DFT results

Compound & Symmetry & System & experiment & Theory & Remark & Result \\
\hline
ZnB4Sn & Pmmm & at a pressure of 16 GPa & - & optB88-vdW & - & average volume per atom 9.9 Å^3/atom \\
trigonal InGa$_{3}$B$_{2}$Sb$_{6}$ & P3m1 & - & - & PET-OMAD-S (machine-learned potential) & - & average volume per atom 25.5 Å^3/atom \\
cubic thallium hexachlorostannate & Fm$\bar{3}$m & - & - & PBE0@PBE & - & computed band-gap energy 4.40 eV \\
tetragonal titania & P4$_{2}$/mnm & with the lattice vectors of SnO$_{2}$ & unstrained TiO2 (P42/mnm): C33 = 484 GPa (single crystal, 300 K); unstrained TiO2 (rutile, P42/mnm): C44 = 124 GPa (298 K), Poisson's ratio = 0.27 (ceramic, fully dense), longitudinal speed of sound = 9.2 km/s (single crystal, 298 K, Hill average from single-crystal constants, Brillouin scattering), transverse speed of sound = 5.076 km/s (single crystal, 298 K, Hill average from single-crystal constants, Brillouin scattering), Debye temperature = 760 K & GGA-PBEsol & - & C33 235.7 GPa; C44 83.84 GPa; Poisson's ratio ν$_{H}$ in the Hill approximation 0.171; longitudinal sound velocity v$_{l}$ (polycrystalline) 7.190 km/s; transverse elastic wave velocity in the polycrystal 4.529 km/s; Θ$_{D}$ (elastic) 644.4 K \\
PrCuO2 & R-3m & +2% uniaxial strain along [1-100], other dimensions held & - & GGA-PBE & - & magnetic moment 0.50 μB/atom \\
tetragonal LuScAl$_{2}$O$_{6}$ & I$\bar{4}$2m & - & - & GGA-PBEsol & - & computed band-gap energy 3.04 eV \\
Li2AgPb & F-43m & - & volume = 18.61 Å³/atom (diffraction) & GGA-PBE & - & average volume per atom 19.1 Å^3/atom \\
tetragonal SnZnO$_{2}$ & P4mm & - & - & LDA & doubtful & m$_{e}$* 0.33 m0 \\
Bi$_{3}$SbTe$_{6}$ & - & 2D sheet & - & GGA-PBE & - & conduction band minimum below the vacuum level 4.50 eV \\
WMo$_{2}$S$_{6}$ & - & 2D sheet, strained +2.4% along both in-plane axes & - & HSE06@PBE & - & conduction band minimum below the vacuum level 4.01 eV \\
In2BrI & Cm & +2% biaxial strain in the (001) plane & - & PET-OMAD-S (machine-learned potential) & - & average volume per atom 33.2 Å^3/atom \\
cubic Au$_{4}$NF & P$\bar{4}$3m & - & - & PW91 & without LO-TO splitting & highest-frequency Γ mode without LO–TO splitting 624 cm⁻¹ \\
SnSi7 & R3 & at 4.5 GPa & - & GFN1-xTB (tight binding) & without LO-TO splitting & highest-frequency Γ mode without LO–TO splitting 496 cm⁻¹ \\
rhombohedral silicon carbide & R3m & - & SiC (P63mc): band gap = 3.33 eV (optical) & HSE & - & computed band-gap energy 1.21 eV \\
chalcopyrite magnesium silicon phosphide & - & +3% (001) biaxial strain, out-of-plane dimension fixed & - & LDA & - & m$_{e}$* 0.36 m0 \\
NiPt6Ga & P4/mmm & - & - & WC & - & density of states within about 0.4 eV of the Fermi energy 1.108 states/eV per atom \\